First-principles data

When FeTe2 (Pnnm) at ambient pressure is measured, the volume is 21.44 Å³/atom (diffraction). We ran PET-OMAD-S (machine-learned potential) on marcasite FeTe2 (under 3 GPa) and found that its average volume per atom is 20.1 Å3/atom.

We ran MACE-MPA-0 (machine-learned potential) on Cs3RbPd2H8 [No. 81] and found that its average volume per atom is 23.9 Å3/atom.

When Ti2RuMoN2 [Imm2] is calculated with DFT (PBEsol), the average volume per atom is 11.4 Å3/atom.

We ran DFT (PBEsol) on TiCoAgCu [No. 216] and found that its average volume per atom is 13.4 Å3/atom.